DFT results

When the (001) face of monoclinic yttrium orthoniobate (P2/c, monoclinic) (film thickness 5.3 Å) is calculated with HSE06@PBE, the E_vac − E_CBM is 2.38 eV.
We ran LDA on a sheet of alpha-GeSe (Pnma) (2 layers) and found that its E_vac − E_CBM is 3.78 eV. In experiments on GeSe (Pnma), the electron affinity is 4.27 eV (ionisation energy less the band gap).
We ran PBEsol on the (100) face of tetragonal Ga2InPAs2 (I-4m2, tetragonal) (film thickness 4.0 Å) and found that its E_vac − E_CBM is 3.86 eV.
We ran HSE06+D3(BJ) on a film with its surfaces parallel to the (110) planes of zinc monosulfide (approx. thickness 10 Å, O instead of the outermost S) and found that its E_vac − E_CBM is 3.68 eV.
When the (10-10) face of wurtzite magnesium telluride (P63mc, hexagonal) (film thickness 7.9 Å) is calculated with PBEsol+D3, the E_vac − E_CBM is 3.35 eV.
We ran LDA on the (110) face of B3 aluminium arsenide (film thickness 12.2 Å) and found that its E_vac − E_CBM is 4.60 eV. Experiment gives AlAs (F-43m) an electron affinity of 3.5 eV (approximate value).
We ran PBE on an ultrathin sheet of Bi2InSbTe6 (remark: doubtful) and found that its E_vac − E_CBM is 4.55 eV.
We ran PBE on the (11-20) face of rhombohedral In5PAs4 (R3m, rhombohedral) (film thickness 6.5 Å) and found that its E_vac − E_CBM is 4.38 eV.
We ran HSE06@PBE on the (010) face of orthorhombic hafnium(IV) silicate (Cmmm, orthorhombic) (film thickness 6.5 Å) and found that its E_vac − E_CBM is 4.54 eV.
We ran WC on a film with its surfaces parallel to the (110) planes of cadmium(II) selenide (~9 Å thick) and found that its E_vac − E_CBM is 4.36 eV.
We ran PBE on a film with its surfaces parallel to the (100) planes of zirconium(IV) oxide (~9 Å thick) and found that its E_vac − E_CBM is 2.20 eV.
We ran LDA on an ultrathin sheet of hexagonal zirconium(IV) selenide (P63/mmc, hexagonal) (3-layer stack) and found that its E_vac − E_CBM is 5.95 eV. When ZrSe2 (P-3m1) is measured, the electron affinity is 5.02 eV ((001) face, photoemission threshold minus known band gap).
When the (001) face of rutile hafnium(IV) oxide (film thickness 6.4 Å) is calculated with r2SCAN, the E_vac − E_CBM is 1.90 eV. In the lab, HfO2 (phase not stated) shows an electron affinity of 2.7 eV.
We ran HSE06@PBE on the (110) face of cubic gallium monoarsenide (film thickness 16.1 Å) and found that its E_vac − E_CBM is 3.77 eV. Experimentally, it has an electron affinity of 4.07 eV (single crystal, (110) face, photoelectric threshold minus gap).
We ran rev-vdW-DF2 on an ultrathin sheet of monoclinic Mo2Te3S (Cm, monoclinic) (2-layer stack) (remark: doubtful) and found that its E_vac − E_CBM is 4.74 eV.
We ran r2SCAN+rVV10 on an ultrathin sheet of monoclinic ZrSnS4 (C2/m, monoclinic) (3-layer stack) and found that its E_vac − E_CBM is 6.30 eV.